DFT results

HSEsol predicts that Pb3Sn2ZnS6 (space group P4mm, #99) has a calculated smallest direct gap of 0.586 eV.

r2SCAN predicts that ordered AlP0.5As0.5 (space group P3m1, #156) has a calculated smallest direct gap of 2.360 eV.

PBE+D3(BJ) predicts that ordered InSbSe1.5Te1.5 (space group Cm, #8) has a density of 6.398 g/cm³, a mean distance to the nearest neighbour of 2.830 Å, a lattice constant a of 19.00 Å, a lattice constant b of 4.176 Å, a lattice constant c of 7.199 Å and a β of the conventional cell of 96.71 °.

PET-OMAD-S+D3(BJ) (machine-learned potential) gives ordered In0.5AlGa0.5O3 (space group R3, #146) (+3% (0001) biaxial strain) an energy relative to the unstrained cell of 24.14 meV/atom and a mean in-plane stress, positive in tension of 13.11 GPa.

PBEsol gives cubic tin telluride a bulk modulus of 47 GPa. Experiment gives it a bulk modulus of 37.8 GPa (isotropic average of measured elastic constants).

LDA+SOC gives NiAs-type VS (space group P63/mmc) a density of states within about 0.2 eV of the Fermi level of 0.775 states/eV per atom and a mean Fermi velocity of 3.354 10⁵ m/s.

PBEsol predicts that Ba2OS (space group R-3m) (-1% biaxial strain in the (0001) plane) has a volume of 25.3 Å³ per atom.

PBEsol predicts that VCr3Si4 (space group R3, #146) has a volume of 12.0 Å³ per atom.

PET-OMat-S+D3(BJ) (machine-learned potential) gives In5Al2PAs6 (space group Imm2) (-0.5% biaxial strain in the (001) plane) an energy relative to the unstrained cell of 0.328 meV/atom and a mean in-plane stress, positive in tension of -0.402 GPa.

SevenNet-l3i5 (machine-learned potential) predicts that cubic spinel germanium nitride has a volume of 10.3 Å³ per atom.

PBEsol gives ordered InGa0.5Al0.5O3 (space group P-6m2, #187) (+3.6% (0001) biaxial strain) a lattice constant a of 3.412 Å, a lattice constant c of 11.58 Å, a density of 6.008 g/cm³, a mean distance to the nearest neighbour of 1.970 Å, a shortest distance from In to its first shell of neighbours of 2.210 Å and a longest distance from In to its first shell of neighbours of 2.212 Å.

PBE predicts that MnNiP (space group P-62m, #189) (under biaxial strain of +1.6% in the (11-20) plane, other dimensions fixed) has a net magnetic moment of 0.82 μB per atom.

GLLB-SC gives zincite (zinc oxide) (-2% strain applied along the [11-20] axis) a calculated band gap of 2.18 eV. Measurements on unstrained ZnO (wurtzite, P63mc) find a band gap of 3.37 eV.

LDA gives SiP2O7 (space group P63/m) a lowest optical phonon at the zone centre (negative if imaginary) of 92.48 cm⁻¹.

HSE06 gives alpha-quartz silica (+2% strain applied along the [1-100] axis) a calculated smallest direct gap of 7.747 eV. In the lab, unstrained SiO2 (P42/mnm) shows an optical gap of 8.75 eV (single crystal, 290 K, optical absorption threshold).

PBE+U predicts that Ca3Mn2CrO8 (space group P21, #4) has a lattice constant a of 5.466 Å, a lattice constant b of 5.465 Å, a lattice constant c of 11.30 Å and a β of the conventional cell of 90.10 °.

PBE+D3 predicts that ordered CsI0.5Br0.5 (space group P4/mmm, #123) has a bulk modulus of 12 GPa.

PBE predicts that Te2MoO9 (space group P4/mmm, #123) (at a pressure of 7.5 GPa) has a density of states within about 0.4 eV of the Fermi level of 0.149 states/eV per atom.

r²SCAN+D3(BJ)-ATM gives alpha-magnesium chloride a mean electron effective mass of 0.38 electron masses.

PBE gives ordered Mg0.2Zn0.8O (space group R3m, #160) (+3% (0001) biaxial strain) a mean electron effective mass of 0.16 electron masses.

PBE gives Sc5InN6 (space group Cmmm) a mean electron effective mass of 0.26 electron masses.

PBEsol predicts that LaPt2GeSn (space group Pmm2, #25) has a lattice constant a of 4.468 Å, a lattice constant b of 4.478 Å, a lattice constant c of 10.34 Å, a density of 11.57 g/cm³, a mean distance to the nearest neighbour of 2.707 Å and a shortest distance from Ge to its first shell of neighbours of 2.456 Å.

GFN1-xTB (tight binding) gives CuPt-ordered Ga0.5Al0.5As a volume of 22.8 Å³ per atom.

PBE gives cubic double perovskite barium yttrium tantalate (-1% strain applied along the [110] axis) a density of 6.930 g/cm³, a mean distance to the nearest neighbour of 2.226 Å, a shortest distance from O to its first shell of neighbours of 2.006 Å, a longest distance from O to its first shell of neighbours of 2.250 Å and a mean transverse strain of 0.282 %.

MACE-MPA-0 (machine-learned potential) predicts that PtPdTe2Se2 (space group Pm, #6) has a formation energy of -0.37 eV per atom.

PET-OMat-S (machine-learned potential) predicts that HfTiV2O8 (space group Cmm2) (+2% biaxial strain in the (010) plane) has a volume of 11.4 Å³ per atom.

PBE gives WNbS3Se (space group P3m1) a density of states within about 0.2 eV of the Fermi level of 0.456 states/eV per atom.

LDA predicts that AlBN2 (space group R3m, #160) (+2% (0001) biaxial strain) (remark: without LO-TO splitting) has a highest zone-center phonon frequency of 1033 cm⁻¹.

PBEsol gives ZrSiC2 (space group R3m) a lowest optical phonon at the zone centre (negative if imaginary) of 128.5 cm⁻¹.

PBE gives rocksalt titanium nitride (at a pressure of 6 GPa) a density of states within about 0.2 eV of the Fermi level of 0.412 states/eV per atom and a mean Fermi velocity of 7.192 10⁵ m/s.

PET-OMat-S (machine-learned potential) predicts that α-strontium disilicide (remark: without LO-TO splitting) has a highest zone-center phonon frequency of 405 cm⁻¹.

PBE gives GaHF2 (space group P4/mmm, #123) (remark: doubtful) a lowest optical phonon at the zone centre (negative if imaginary) of 67.35 cm⁻¹.